{"compound": "NiCu3", "space_group": "Cmmm", "method": "PBEsol", "near-Fermi-level density of states (DOS, window half-width ≈ 0.2 eV) [states/eV per atom]": 0.500, "mean carrier speed at the Fermi energy [10⁵ m/s]": 4.965}
{"compound": "delafossite TaAgN2", "system": "(0001) plane strained biaxially by +1%", "method": "r2SCAN", "(0001) out-of-plane strain [%]": -0.462}
{"compound": "monoclinic Al4P2AsSb", "space_group": "Cm", "system": "uniaxial strain ∥ [010]: +1.5%", "method": "GFN1-xTB (tight binding)", "volume [Å^3/atom]": 22.3}
{"compound": "rhombohedral InF3", "space_group": "R-3c", "method": "PBEsol", "K0 [GPa]": 18}
{"compound": "orthorhombic Al3NiRu2", "space_group": "Pmmm", "method": "rev-vdW-DF2", "near-Fermi-level density of states (DOS, window half-width ≈ 0.4 eV) [states/eV per atom]": 0.363}
{"compound": "orthorhombic ZnCdGeO4", "space_group": "Pmma", "method": "HSEsol", "theoretical minimum direct band gap [eV]": 2.171}
{"compound": "monoclinic Cu3InO2", "space_group": "P2", "system": "(001) plane strained biaxially by +1.2%", "method": "PBE", "volume [Å^3/atom]": 16.2}
{"compound": "trigonal SnTi2Sr2BaO9", "space_group": "P3m1", "system": "(11-20) plane strained biaxially by +3%", "method": "PET-OMat-S (machine-learned potential)", "volume [Å^3/atom]": 13.7}
{"compound": "beta1-ZnNi", "space_group": "P4/mmm", "method": "PBEsol", "formation enthalpy [eV per atom]": -0.27}
{"compound": "tetragonal TiCaO2Te", "space_group": "P4/mmm", "method": "MACE-MPA-0 (machine-learned potential)", "K0 [GPa]": 78}
{"compound": "monoclinic Li3NaH8N4", "space_group": "C2", "system": "at 3 GPa", "method": "HSE06", "theoretical VBM–CBM gap [eV]": 4.61}
{"compound": "novgorodovaite (CaCH2O3Cl)", "system": "(001) plane strained biaxially by +1%", "experiment": "unstrained CaCH2O3Cl (C2/m): volume = 11.88 Å³/atom (diffraction)", "method": "SevenNet-l3i5 (machine-learned potential)", "volume [Å^3/atom]": 12.5}
{"compound": "rock-salt TiN", "experiment": "shear modulus = 210 GPa (polycrystal, 298 K), Young's modulus = 450 GPa (298 K), C11 = 625 GPa (cubic), C12 = 165 GPa (cubic)", "method": "PBEsol", "near-Fermi-level density of states (DOS, window half-width ≈ 0.2 eV) [states/eV per atom]": 0.408, "mean carrier speed at the Fermi energy [10⁵ m/s]": 7.229, "shear modulus (VRH average) [GPa]": 204.2, "Hill-averaged Young's modulus [GPa]": 500.7, "elastic constant C11 [GPa]": 654.2, "elastic constant C12 [GPa]": 129.7}
{"compound": "orthorhombic VTi3Si4", "space_group": "Pmmm", "method": "PBE", "lowest zone-center optical phonon frequency (negative if imaginary) [1/cm]": 81.79}
{"compound": "cubic Hg3Sb2", "space_group": "Pn-3m", "method": "r2SCAN", "volume [Å^3/atom]": 31.8}
{"compound": "trigonal Zn5CdTe6", "space_group": "P3m1", "method": "PW91", "volume [Å^3/atom]": 31.2}